compound & space group & experiment & functional & V/N [Å^3/atom] \\
\hline
rutile (TiO2) & - & volume 10.41 Å³/atom (diffraction) & DFT-LDA & 10.1 \\
Ba2TiNbO6 & P4/mmm & - & DFT (PBE) & 13.8 \\